Computed values

r2SCAN meta-GGA gives NbCo3Al2 (space group P4/mmm) a volume of 12 Å³/atom.

DFT (PBEsol) predicts that YAuSi (space group P63/mmc) has a density of states within about 0.2 eV of the Fermi level of 0.393 states/eV per atom, a shear modulus (Hill average) of 55.07 GPa, a Young's modulus (Hill average) of 141.4 GPa, an elastic constant C11 of 229.7 GPa, an elastic constant C12 of 94.69 GPa and an elastic constant C13 of 73.12 GPa.

PET-OMat-S (machine-learned potential) gives NiFe2 (space group P-3m1) (ε_biax = -2% in the (11-20) plane) a volume of 11 Å³/atom.

r2SCAN meta-GGA gives cesium hexafluorosilicate (Cs2SiF6) (space group Fm-3m) a volume of 19 Å³/atom. In experiments on it, the volume is 19.52 Å³/atom (diffraction).

MACE-MPA-0 (machine-learned potential) predicts that NiIr2 (space group P-3m1) (ε_biax = +1.5% in the (11-20) plane) has a volume of 14 Å³/atom.

DFT (PBEsol) gives HfZrSn2As2 (space group P4mm) a density of states within about 0.4 eV of the Fermi level of 0.433 states/eV per atom.

r2SCAN meta-GGA predicts that BaPbPCl (space group R3m) has an electron effective mass of 0.31 m_e.

rVV10 predicts that carbon diselenide (CSe2) (space group Pnma) has a formation energy of 0.7 eV/atom.

SevenNet-l3i5 (machine-learned potential) gives Al7Ti2 (space group Fmmm) a lowest optical phonon at the zone centre (negative if imaginary) of 92.50 cm⁻¹.

PET-OMat-S (machine-learned potential) gives Mg7S5Se2 (space group R-3m) a bulk modulus of 70 GPa.

DFT (PBEsol) predicts that Os2PO5 (space group I41/amd) (-3% uniaxial strain along [001]) (remark: doubtful) has an energy relative to the unstrained cell of 4.588 meV/atom.

r2SCAN meta-GGA gives Pb2Sn2GeSTe4 (space group Imm2) (+1% biaxial strain parallel to (001), zero out-of-plane strain) a theoretical smallest direct gap of 0.870 eV.

r2SCAN meta-GGA predicts that orthoenstatite magnesium metasilicate (+1.5% [010]/[001] shear strain) has an energy relative to the unstrained cell of 0.597 meV/atom and a shear stress of 1.228 GPa.

r2SCAN+D3(BJ) gives VTiHfTe6 (space group P3m1) a formation energy of -0.7 eV/atom.

MACE-MPA-0 (machine-learned potential) predicts that In2AgCuNi2 (space group Amm2) (remark: without LO-TO splitting) has a highest zone-center phonon of 225 cm-1.

r2SCAN meta-GGA predicts that PdHf3 (space group Pm-3n) has a bulk modulus of 136 GPa.

PBEsol+DMFT predicts that V2Ca3O7 (space group I4/mmm) has a largest lasting moment of a d shell in the paramagnet of 0.384 μB, a largest instantaneous moment of a d shell of 1.569 μB and a mass enhancement of the quasiparticles of 1.627.

DFT (PBEsol) predicts that Cr3Pb2As2O2 (space group I-4m2) (ε_biax = -3% in the (001) plane) has a magnetic moment of 0.4 μB/atom.

DFT (PBEsol) predicts that 1T-molybdenum diselenide has a volume of 20 Å³/atom.

r2SCAN meta-GGA gives RhTi (space group P4/mmm) a density of states within about 0.2 eV of the Fermi level of 1.173 states/eV per atom and a mean Fermi velocity of 3.571 10⁵ m/s.

DFT-LDA predicts that Pd6CoFe (space group P4/mmm) (at 2.5 gigapascals) has a magnetic moment of 0.9 μB/atom.

DFT (PBEsol) predicts that Zn2AgSr2Sb3 (space group P6_3/mmc) (at 0.5 gigapascals) has an elastic constant C44 of 10.86 GPa, a Poisson's ratio (Hill average) of 0.334, a longitudinal speed of sound in a polycrystal of 3.531 km/s, a transverse speed of sound in a polycrystal of 1.762 km/s and an elastic Debye temperature of 196.7 K.

r2SCAN meta-GGA gives Co4P6N12O (space group I-43m) (remark: not the ground state) a density of 3.925 g/cm³, a mean distance to the nearest neighbour of 1.715 Å, a lattice constant a of 8.002 Å and a mean distance from the Co site to its 4 nearest neighbours of 2.036 Å.

DFT (PBEsol) gives CuPtF6 (space group P-31c) a volume of 12 Å³/atom. In experiments on CuPtF6 (P-1), the volume is 12.28 Å³/atom (diffraction).